| crystal | symmetry | system | theory | result | lab value |
|---|---|---|---|---|---|
| AgInAt4 | I-4 | - | hybrid DFT (HSE06) | heat of formation -0.4 eV per atom | - |
| Al1 Cs1 F6 Mg1 | F-43m | - | hybrid DFT (HSE06) | computed direct gap E_g^dir 8.51 eV | - |
| Cr1 F3 Rb1 | P3121 | element: Cr | PBEsol+U+V (U and V by linear response) | highest PBEsol+U+V on-site magnetic moment 3.11 Bohr magnetons | - |
| Co1 Cu1 O3 | R32 | - | r2SCAN+U | atomic volume 9 Å³ per atom | - |
| TlInTe2 | I-4m2 | - | r2SCAN+rVV10 | calculated density 6.87 g/cm³; signed distance to the hull of all other phases (positive above) 73 meV atom⁻¹; cohesive energy E_c 2.90 eV per atom | - |
| elpasolite Rb2NaYF6 | - | - | DFT (r2SCAN) | atomic volume 17 Å³ per atom | volume = 17.59 Å³/atom (diffraction) |
| MoOCl | P21/m | - | r2SCAN+rVV10 | net magnetization 0.0 μ_B/atom | - |
| La4 Mn3 Ni1 O12 | P-1 | - | r2SCAN+rVV10 | maximum on-site magnetic moment 3.36 Bohr magnetons; net magnetization 0.65 T; magnitude of the spin polarization at the Fermi level 100 %; lowest energy among non-FM spin configurations, referenced to FM 14 meV per magnetic atom | - |